Calculated properties

Experimentally, O2Rh (P42/mnm) has a formation enthalpy of -244.9 kJ/mol (powder, 298.15 K, solid-state EMF cell). When O2Rh in P42/mnm (no spin) is calculated with DFT (r2SCAN), the enthalpy of formation is -0.96 eV per atom.

We ran r2SCAN+rVV10 on BaBi2Pb2 in I4/mmm and found that its V/N is 36.4 Å^3/atom.

We ran DFT-PBEsol on Ti6AuIn in Pm-3 and found that its enthalpy of formation is -0.28 eV per atom.

When Ag7Sn in P-6m2 is calculated with DFT-PBEsol, the crystal density is 10.46 g/cc, the energy relative to competing phases is 0 meV/atom and the N(EF) is 0.26 per eV per atom.

When N3PSi in P21 is calculated with G0W0 with the Bethe-Salpeter equation (from r2SCAN), the energy of the lowest-lying direct excitonic state at the G₀W₀+BSE level is 6.16 eV and the theoretical binding energy of the exciton associated with the optical gap is 0.67 eV.

We ran an optimally tuned hybrid (PBE-based, with a spin-orbit correction) on ZnAs2 in P21/c and found that its theoretical lowest direct band gap minus fundamental band gap from the optimally tuned hybrid is 0.00 eV.

When I3TeTl in P21/c is calculated with HSEsol, the enthalpy of formation is -0.30 eV per atom.

When Mg4O9Ta2 (P-3c1) is measured, the highest zone-centre phonon is 823 cm⁻¹ (powder, 84 K, Raman scattering). When corundum-type Mg4O9Ta2 in P-3c1 is calculated with DFT (r2SCAN), the highest Γ-point phonon frequency without LO–TO splitting is 818 1/cm, the absolute Raman efficiency of the dominant line in the 120–400 cm⁻¹ window is 19.0 10⁻⁹ per cm and steradian, the integrated intensity of the strongest Raman peak between 120 and 400 cm⁻¹ relative to the whole spectrum is 7 % and the total Raman scattering efficiency in the 120–400 cm⁻¹ range (excluding LO modes) is 72.7 10⁻⁹ per cm and steradian.

We ran strained cells' levels (r2SCAN, without spin-orbit coupling) on BeAs2 in I4122 and found that its CBM deformation potential E_def is 2.7 eV.

We ran DFT (r2SCAN) on the (112) surface of Cr2B in I4/mcm (no spin) and found that its surface energy per unit area is 3.79 J/m².

When Ba3CaSi2 in P21/m is calculated with optB86b-vdW, the V/N is 34.3 Å^3/atom.

We ran DFT (r2SCAN) on the (131) surface of NSc3Si in Cmcm and found that its surface energy per unit area is 1.51 J/m².